crystal & space group & system & functional & remark & result & observed \\
\hline
orthorhombic GaInYN$_{3}$ & Imm2 & - & GGA-PBEsol & - & computed band gap 0.7 eV & - \\
NbW2MoS8 & P-6m2 & - & MS2 & doubtful: it includes the strain energy of another functional's geometry & formation energy -0.9 eV per atom & - \\
monoclinic Sn$_{2}$Ba$_{3}$As$_{4}$ & P2$_{1}$/c & uniaxial strain ε = +2.4% along [001] & DFT-LDA & - & electron band mass 0.55 m0 & - \\
tetragonal HfSiO$_{4}$ & P$\bar{4}$m2 & - & MACE-MPA-0 (machine-learned potential) & - & formation energy -2.8 eV per atom & HfSiO4 (hafnon (zircon structure), I41/amd): formation enthalpy -2050.6 kJ/mol (298 K, drop solution calorimetry) \\
Al2PAs & R3m & - & GGA-PBE & doubtful: it includes the strain energy of another functional's geometry & formation energy -0.6 eV per atom & - \\
cubic SnK$_{2}$Cl$_{6}$ & - & - & GGA-PBE & without LO-TO splitting & ω$_{max}$(Γ) 292 cm-1 & highest zone-centre phonon 322 cm⁻¹ (powder, Raman spectroscopy) \\
orthorhombic SnInSr & Pnma & - & GGA-PBEsol & - & computed band gap 0.0 eV & - \\
trigonal Al$_{2}$GaP$_{3}$ & P3m1 & - & GGA-PBEsol & - & mean atomic volume 20 Å^3/atom & - \\
tetragonal Cu$_{2}$CoTi & P4mm & (001)-plane biaxial strain: +0.5% & DFT-LDA & doubtful: it includes the strain energy of another functional's geometry & energy relative to the unstrained structure 2.845 meV atom⁻¹ & - \\
Mg2SnGeO6 & R3 & +4.5% shear strain between [1-100] and [0001] & DFT-LDA & - & mean nearest-neighbour distance 1.934 Å; shortest O–X distance (X in the first shell) 1.855 Å; largest O–ligand distance in the first coordination shell 2.266 Å & - \\
tetragonal InSc$_{4}$N$_{5}$ & I4/m & (100)-plane biaxial strain: -0.8% & GGA-PBE & - & mean atomic volume 12 Å^3/atom & - \\
AlNbO4 & P-4m2 & - & GGA-PBEsol & without LO-TO splitting & ω$_{max}$(Γ) 719 cm-1 & - \\
Ga$_{2}$Hg$_{2}$SSe$_{3}$ & - & free-standing 2D crystal, in the In$_{2}$Ga$_{2}$SSe$_{3}$ lattice & GGA-PBE & doubtful & work function 6.0 eV & - \\
monoclinic Sn$_{2}$GeSi$_{5}$ & Cm & - & GGA-PBE & - & lowest optical-branch frequency at the BZ center (negative for an imaginary mode) 36.88 cm-1 & - \\
PdNi3Si4 & Pm & - & GGA-PBE & doubtful: it includes the strain energy of another functional's geometry & formation energy -0.5 eV per atom & - \\
FeZnSSe & Cm & +2.4% biaxial strain in the (001) plane, other dimensions held & GGA-PBE & doubtful & density of states within about 0.4 eV of the Fermi energy 0.695 states/eV per atom & - \\
Ga2Al2N2AsP & P2 & +0.5% biaxial strain in the (001) plane & MACE-MPA-0 (machine-learned potential) & doubtful: it relaxed to a cell whose proportions differ from the given one's by over 8% & energy relative to the unstrained structure 0.301 meV atom⁻¹; average in-plane normal stress (+ tensile, − compressive) 0.600 GPa & - \\
Sr2TiNbO6 & P4/mmm & - & MACE-MPA-0 (machine-learned potential) & - & lowest optical-branch frequency at the BZ center (negative for an imaginary mode) -71.26 cm-1 & - \\
monoclinic NiCo$_{3}$Si$_{8}$ & C2/m & ε = +1% along [010], all other strain components zero & GFN1-xTB (tight binding) & - & energy relative to the unstrained structure 0.985 meV atom⁻¹; longitudinal stress in uniaxial tension (+) or compression (−) 2.044 GPa & - \\
ZnTe & - & (001)-plane biaxial strain: -1.2% & BLYP+D3 & - & computed E$_{g}$^dir 1.067 eV & unstrained ZnTe (zinc blende, F-43m): band gap 2.25 eV \\
orthorhombic Ti$_{2}$WHfO$_{8}$ & Pmmm & (001)-plane biaxial strain: +1.6% & GGA-PBEsol & doubtful & density of states within about 0.4 eV of the Fermi energy 0.437 states/eV per atom; near-E$_{F}$ spin polarization 30.97 %; largest atomic spin magnetic moment 0.405 μ_B & - \\
2H-Ge & - & - & GFN1-xTB (tight binding) & - & C44 27.32 GPa; isotropic Poisson ratio (VRH) 0.304; calculated Vickers hardness (empirical relation) 4.762 GPa; polycrystalline longitudinal sound velocity 4.753 km s⁻¹; polycrystalline shear wave velocity 2.523 km s⁻¹; θ$_{D}$ from the mean sound velocity 289.6 K & Ge (Fd-3m): longitudinal speed of sound 5400 m/s; Ge (cubic, Fd-3m): transverse speed of sound 3.2 km/s; Ge (diamond type, Fd-3m): Debye temperature 360 K; Ge (diamond, Fd-3m): Poisson's ratio 0.27 (300 K), Knoop hardness 780 kgf/mm², or 7.65 GPa (300 K) \\
trigonal Al$_{4}$N$_{3}$P & P3m1 & - & GGA-PBEsol & - & formation energy -1.0 eV per atom & - \\
orthorhombic Ni$_{2}$PAs & Amm2 & ordering with Amm2 symmetry, 50% of pairs unlike & GGA-PBEsol & - & mean atomic volume 13 Å^3/atom & - \\
orthorhombic GePbCSn & Pmm2 & - & GGA-PBEsol & - & formation energy 0.8 eV per atom & - \\
InP & - & uniaxial strain ε = -2.25% along [110] & GW (G0W0 from LDA) & - & computed E$_{g}$^dir 1.163 eV & unstrained InP (zincblende, F-43m): band gap 1.34 eV (300 K) \\
RhCo3Pt & R3m & - & GGA-PBEsol & - & lattice constant a 2.612 Å; lattice parameter c 31.14 Å; density 12.86 g/cm^3; mean nearest-neighbour distance 2.489 Å; shortest Co–X distance (X in the first shell) 2.421 Å; largest Co–ligand distance in the first coordination shell 2.625 Å & - \\
TiReSe4 & P-6m2 & - & GGA-PBE & - & density of states within about 0.2 eV of the Fermi energy 0.637 states/eV per atom; near-E$_{F}$ spin polarization 32.93 %; largest atomic spin magnetic moment 0.373 μ_B & - \\
SnHf$_{2}$S$_{3}$Se$_{3}$ & - & free-standing 2D crystal & HSE06 hybrid DFT & doubtful & EA 5.3 eV & - \\
BiSb$_{3}$S$_{6}$ & - & free-standing 2D crystal & r²SCAN+rVV10 & doubtful & EA 5.1 eV & - \\
orthorhombic GaIn$_{2}$P$_{3}$ & Imm2 & - & GGA-PBEsol & - & mean atomic volume 24 Å^3/atom & - \\
trigonal Cd$_{3}$Se$_{2}$Te & P3m1 & strained +1.2% in shear between [1$\bar{1}$00] and [11$\bar{2}$0] & r²SCAN+D4 & - & computed band gap 0.5 eV & - \\